1. dicobalt phosphide in P4/nmm: r2SCAN+rVV10 cell volume per atom 10.7 Å3/atom [measured: Co2P (Pnma): volume 10.92 Å³/atom (diffraction)]
2. LiReMn2H6 in R-3: r2SCAN+rVV10 maximum local magnetic moment 3.65 μB, saturation magnetisation μ_0M_s 0.00 T, magnetic energy difference ΔE = E_other − E_FM (lowest-energy other order) -209.3 meV per magnetic atom
3. OsS2 in Pnnm: GGA-PBE bulk elastic modulus 167 GPa
4. Fe2MnSb in Fm-3m: r²SCAN maximum local magnetic moment 3.43 μB, saturation magnetisation μ_0M_s 0.00 T, spin polarization ratio at the Fermi energy (absolute value) 0.0 %, magnetic energy difference ΔE = E_other − E_FM (lowest-energy other order) -33 meV per magnetic atom